Simulation summary

Q: What does vdW-DF2 give for a Sr₃Ga₂O₆(101) slab (I4/mmm) (d_slab = 11.3 Å)?
A: The ionization potential is 4.93 eV.

Q: What does LDA give for a Bi dopant on a Si site in Sn₆SiO₈ (F4̄3m) (1 of 4 replaced) (remark: doubtful)?
A: The total magnetic moment per cell is 0.004 μB and the maximum local spin moment is 0.000 μB.

Q: What does r2SCAN give for an O dopant on a F site in potassium tetrafluoropalladate(II) (P4/mmm) (1 of 16 replaced)?
A: The total magnetic moment per cell is 1 μB and the maximum local spin moment is 0.559 μB.

Q: What does r2SCAN give for a P dopant on a C site (next to 3 Hf and 3 Nb) in HfTaNb₂C₄ (R3m) (1 of 16 replaced)?
A: The energy of substitution is 1.34 eV.

Q: What does LDA give for a trinickel phosphide(001) slab (Cmcm) (d_slab = 6.6 Å) (remark: doubtful: it includes the strain energy of another functional's geometry)?
A: The surface energy per unit area is 2.38 J/m2.

Q: What does PBEsol give for the (010) surface of Ce4N2Se3 (C2/c) (9.9 Å film)?
A: The E_vac − EF is 2.51 eV.

Task: estimate the PBEsol result for neutral Pt on the Ni site (site 3 of 3) in MoPt₆Ni₅ (Cmmm) (36-atom simulation cell).
Answer: density of states within about 0.4 eV of the Fermi energy 1.212 states/eV per atom, electron spin polarization in an energy window around EF -18.85 %, total magnetic moment per cell 5.85 μB and maximum local spin moment 0.519 μB

When BaO6Br2 (C2/c) is measured, a = 13.315, b = 7.902, c = 8.58 Å (single crystal, single-crystal X-ray diffraction, on the paper's own axes).
Q: What does HSE06 give for BaO₆Br₂ (C2/c)?
A: The unit cell dimension a is 12.25 Å, the unit-cell parameter b is 8.351 Å and the unit-cell parameter c is 8.436 Å.

Task: estimate the r²SCAN+D3(BJ) result for La₂Cu₃Ge (Fmmm).
Answer: density of states within about 0.4 eV of the Fermi energy 0.605 states/eV per atom

Task: estimate the r2SCAN result for a Ni₇In₃(010) slab (C2/m) (d_slab = 5.7 Å).
Answer: E_vac − EF 4.49 eV

Q: What does MS1 give for a Hf₂WTiO₈(100) slab (Imm2) (d_slab = 10.0 Å)?
A: The magnetization M is 0.17 μB/atom.

Task: estimate the LDA result for ordered Ge₂.₅Si₁.₅C (Imm2).
Answer: density of states within about 0.2 eV of the Fermi energy 0.105 states/eV per atom

Task: estimate the AM05 result for palmierite-type Ba₃Nb₂O₈ (remark: doubtful: it includes the strain energy of another functional's geometry).
Answer: formation enthalpy -2.87 eV per atom

Q: What does HSE06+D3(BJ) give for a neutral S vacancy defect (site 2 of 3) in ordered PtS₀.₇₅Te₁.₂₅ (P3m1) (36-atom simulation cell)?
A: The density of states within about 0.4 eV of the Fermi energy is 0.300 states/eV per atom.

Task: estimate the r2SCAN result for a Re dopant on a Fe site in L12 Ni₃Fe (1 of 8 replaced).
Answer: unit cell dimension a 3.524 Å, average nearest-neighbor distance at the 12-coordinate dopant site 2.505 Å and volume change per atom 0.923 %

Q: What does r2SCAN give for a half-Heusler YbPdBi(110) slab (d_slab = 4.7 Å)?
A: The E_vac − EF is 3.59 eV.